First-principles data

When ordered KAl<sub>0.5</sub>In<sub>0.5</sub>Sb (space group Cm) is calculated with HSE06 hybrid DFT, the theoretical E<sub>g</sub>^dir is 1.089 eV, the Voigt–Reuss–Hill shear modulus is 10.14 GPa, the E<sub>Hill</sub> is 26.56 GPa, the polycrystalline Poisson's ratio ν (Hill average) is 0.309, the longitudinal sound speed in the polycrystalline material is 3.156 km s⁻¹ and the transverse wave speed c<sub>T</sub> in a polycrystalline solid is 1.658 km s⁻¹.

When C7H9NO6S (space group P-1) (at 0.5 GPa) is calculated with LC-ωPBE, the theoretical E<sub>g</sub>^dir is 9.478 eV.

When C<sub>2</sub>H<sub>6</sub>N<sub>4</sub>Se<sub>2</sub> (space group P2<sub>1</sub>/c) (P = 3 GPa) is calculated with HSE06+D3, the theoretical E<sub>g</sub>^dir is 1.915 eV.

When C<sub>26</sub>H<sub>8</sub>F<sub>4</sub>N<sub>4</sub>S<sub>2</sub> (space group P2<sub>1</sub>/c) (P = 0.5 GPa) is calculated with sX-LDA, the theoretical E<sub>g</sub>^dir is 0.481 eV.

When delafossite copper scandium oxide (space group R-3m) is calculated with B3LYP, the theoretical E<sub>g</sub>^dir is 4.074 eV, the Voigt–Reuss–Hill shear modulus is 51.60 GPa, the E<sub>Hill</sub> is 137.8 GPa, the C<sub>11</sub> is 218.0 GPa, the C<sub>12</sub> is 67.27 GPa and the C<sub>13</sub> is 90.56 GPa. In the lab, it shows an optical gap of 3.88 eV (3-layer polytype, powder, UV-vis absorption spectra).

When Al<sub>2</sub>NP (space group Pmma) is calculated with r2SCAN meta-GGA, the theoretical E<sub>g</sub>^dir is 0.739 eV.

We ran HSE06 hybrid DFT on Ga<sub>4</sub>SiC<sub>4</sub> (space group P6<sub>3</sub>mc) (+0.75% isotropic strain within the (0001) plane) and found that its theoretical E<sub>g</sub>^dir is 2.795 eV.

We ran evGW@r2SCAN on Si (elemental silicon) (space group C2/m) (+3.6% isotropic strain within the (010) plane) and found that its theoretical E<sub>g</sub>^dir is 1.667 eV. When unstrained Si (phase not stated) is measured, the smallest direct gap is 3.4 eV (4 K).

When ordered In<sub>0.25</sub>Sc<sub>0.25</sub>Al<sub>0.5</sub>N (space group P3m1) is calculated with GW (G0W0 from HSE06), the theoretical E<sub>g</sub>^dir is 3.049 eV.

We ran rev-vdW-DF2 on Zr<sub>2</sub>SnS<sub>2</sub>Se<sub>4</sub> (space group P3m1) and found that its theoretical E<sub>g</sub>^dir is 0.863 eV.

When C<sub>10</sub>H<sub>4</sub>Br<sub>4</sub>N<sub>2</sub> (space group Cc) (P = 4 GPa) is calculated with rVV10, the theoretical E<sub>g</sub>^dir is 2.873 eV.

When C<sub>2</sub>H<sub>5</sub>N<sub>3</sub>O<sub>3</sub> (space group Cc) (P = 2 GPa) is calculated with HSE06+D3(BJ), the theoretical E<sub>g</sub>^dir is 4.734 eV.

We ran WC on SrInAlF<sub>6</sub> (space group P312) and found that its theoretical E<sub>g</sub>^dir is 4.289 eV.

When ordered Pb<sub>2</sub>ZnSe<sub>2.5</sub>Te<sub>0.5</sub> (space group P3m1) (constrained to the Cd<sub>4</sub>Zn<sub>2</sub>Se<sub>5</sub>Te lattice) is calculated with HSE06 hybrid DFT, the theoretical E<sub>g</sub>^dir is 1.002 eV.

When Rb2GeBr2I2 (space group I4/mmm) (+1% biaxial strain in the (001) plane) is calculated with vdW-DF3-opt2, the theoretical E<sub>g</sub>^dir is 1.392 eV.

When ordered Cd<sub>0.2</sub>Mg<sub>0.8</sub>O (space group I4/mmm) is calculated with LAK, the theoretical E<sub>g</sub>^dir is 3.901 eV.